Calculated properties

Task: estimate the hybrid DFT (HSE06) result for Ga₇AlP₃As₅ (Cm, monoclinic).
Answer: theoretical largest energy gap near the Fermi level 1.847 eV and theoretical energy gap between occupied and unoccupied states 1.847 eV

Task: estimate the HSE06+D3 result for a free-standing 2D crystal of AgGaP₂Se₆ (P3̄1c, trigonal) (thickness of 2 layers).
Answer: mean distance to the closest neighbouring atom 2.298 angstrom, vertical distance between the top and bottom atoms 10.25 angstrom and average spacing between neighboring layers 6.821 angstrom

Task: estimate the DFT (PBEsol) result for substitutional zinc on the lithium site in lithium chromium fluoride Li₂CrF₆ (P4₂/mnm, tetragonal) (1/8 substitution).
Answer: net spin magnetic moment per cell 9 μ_B and max. atomic spin moment ms 1.956 μ_B

Task: estimate the hybrid DFT (HSE06) result for the titanium tantalum niobium germanide TiTa₄NbGe₃ (R3, rhombohedral).
Answer: theoretical Eg 0.00 eV

Q: What does hybrid DFT (HSE06) give for Ga5AlN5As (P3m1)?
A: The theoretical largest energy gap near the Fermi level is 0.206 eV and the theoretical energy gap between occupied and unoccupied states is 0.206 eV.

Q: What does DFT (r2SCAN) give for the (010) face of Ca-La-Ir compound Ca₂LaIr (Pnma, orthorhombic) (14.4-Å-thick slab)?
A: The mean distance to the closest neighbouring atom is 2.862 angstrom, the slab thickness d between the centres of the outermost atoms is 13.04 angstrom and the closest atom–atom distance is 2.658 angstrom.

Q: What does DFT (LDA) give for the (100) surface of CdHg4SeTe4 (Imm2) (9.1 Å film) (remark: doubtful: it includes the strain energy of another functional's geometry)?
A: The surface energy σ is 0.27 J m⁻².

Q: What does HSE12s give for a (100)-oriented slab of V-Mn-Pd compound V₂MnPd₈ (thickness t ≈ 13 Å (ordered-cell indices), Ag substitution at the outermost Pd sites) (remark: doubtful)?
A: The work function is 3.74 eV.

Q: What does DFT (PBEsol) give for the V-Mo-Fe compound V₄Mo₃Fe (P4/mmm, tetragonal)?
A: The lattice parameter a is 3.001 angstrom and the lattice parameter c is 11.93 angstrom.

Q: What does BEEF-vdW give for N substituting for O in CaCuO2 (P4/mmm) (1 in 16) (remark: doubtful: it includes the strain energy of another functional's geometry)?
A: The energy of substitution is 4.60 eV.

Task: estimate the PET-OMat-S (machine-learned potential) result for the (101) face of Mg-Nb-Pd compound Mg₂NbPd₃ (P4/mmm, tetragonal) (14.1-Å-thick slab).
Answer: surface energy σ 1.49 J m⁻²

Task: estimate the hybrid DFT (HSE06) result for substitutional cobalt on the iridium site (next to 4 Ir and 4 Ni) in La-Ir-Ni compound La₂Ir₅Ni₅ (Pmmm, orthorhombic) (1/10 substitution).
Answer: N(E) within ~0.4 eV of EF 0.566 states/eV per atom

Task: estimate the BEEF-vdW result for substitutional gallium on the tin site in Sr-Ca-Ni-Sn compound SrCaNi₄Sn₂ (P6̄m2, hexagonal) (1/8 substitution) (remark: doubtful: it includes the strain energy of another functional's geometry).
Answer: energy of substitution 0.00 eV

Task: estimate the r2SCAN+SOC result for the hafnium zinc nitride Hf₃Zn₃N (Fd3̄m, cubic).
Answer: N(E) within ~0.4 eV of EF 0.554 states/eV per atom

Q: What does DFT (PBEsol) give for the scandium iridium oxide Sc₃IrO (R3̄c, rhombohedral)?
A: The formation energy per atom is -1.70 eV/atom.

Q: What does optPBE-vdW give for the (111) face of nickel nitride Ni₈N (Fm3̄m, cubic) (8.2-Å-thick slab)?
A: The net magnetization is 0.29 μB/atom.

Q: What does r2SCAN+D3(BJ) give for a free-standing 2D crystal of HfTiSSe₃ (Pm, monoclinic) (thickness of 3 layers) (remark: doubtful)?
A: The ionization potential is 5.64 eV.

Q: What does DFT (r2SCAN) give for Pb₈Se₃Te₂S₃ (P2/m, monoclinic)?
A: The volume per atom is 29.9 Å3/atom.

Task: estimate the PET-OMat-S (machine-learned potential) result for ZrAuIn (P-62m).
Answer: volume per atom 21.0 Å3/atom

Q: What does r2SCAN+rVV10 give for a neutral manganese antisite on the selenium site in MnNiSe₂O₈ (P3̄m1, trigonal) (36-atom cell, μi = μi(pure element)) (remark: not the ground state)?
A: The defect formation enthalpy ΔHf is -2.37 eV.

Q: What does DFT (r2SCAN) give for the Ta-Ir-Al compound TaIr₅Al₄ (P4/mmm, tetragonal)?
A: The lattice parameter a is 2.935 angstrom and the lattice parameter c is 16.10 angstrom.

Q: What does mBEEF give for ordered Sc₀.₇₅Ga₀.₂₅N(010) (C2/m, monoclinic) (7.8-Å-thick slab)?
A: The ionization potential is 3.87 eV.

Q: What does HISS give for Pd2Si (P31m)?
A: The N(E) within ~0.4 eV of EF is 0.165 states/eV per atom.

Task: estimate the DFT (r2SCAN) result for YScAsTe(112̄0) (R3m, rhombohedral) (10.0-Å-thick slab).
Answer: mean distance to the closest neighbouring atom 2.727 angstrom, slab thickness d between the centres of the outermost atoms 8.562 angstrom and closest atom–atom distance 2.552 angstrom

Task: estimate the HSE06+D3 result for a sheet of BiSeBr (P63mc) (3 layers).
Answer: theoretical min. direct gap 1.759 eV
As measured, BiSeBr (Pnma) has a smallest direct gap of 1.54 eV (film, room-temperature photoluminescence peak).

Task: estimate the MACE-MPA-0 (machine-learned potential) result for substitutional niobium on the lanthanum site in T′-lanthanum copper oxide (I4/mmm, tetragonal) (1/10 substitution).
Answer: energy of substitution 1.17 eV

Task: estimate the HISS result for the (101) face of yttrium scandium arsenide YScAs (P4/nmm, tetragonal) (3.6-Å-thick slab).
Answer: theoretical Eg 0.00 eV

Task: estimate the r2SCAN+rVV10 result for the (100) face of Mn-Pd-Ni-Ga compound MnPdNiGa (I4̄m2, tetragonal) (5.7-Å-thick slab).
Answer: surface energy σ 1.94 J m⁻²

Task: estimate the MS0 result for a neutral As vacancy (site 1 of 4) in In5AlAs4Sb2 (P1) (24-atom cell, from the pure elements) (remark: doubtful: it includes the strain energy of another functional's geometry).
Answer: defect formation enthalpy ΔHf 2.24 eV

Q: What does DFT (LDA) give for the (101) surface of Co2Al3 (I4/mmm) (8.6 Å film)?
A: The N(E) within ~0.2 eV of EF is 0.603 states/eV per atom, the spin polarization ratio near the Fermi energy is -12.37 % and the max. atomic spin moment ms is 0.788 μ_B.

Q: What does DFT (r2SCAN) give for substitutional tellurium on the sulfur site in NiAs-type niobium(II) sulfide (1/18 substitution)?
A: The energy of substitution is 2.42 eV.

Task: estimate the HSE06@PBE result for Ba₂MgSO₆(110) (Fm3̄m, cubic) (8.2-Å-thick slab).
Answer: theoretical min. direct gap 2.888 eV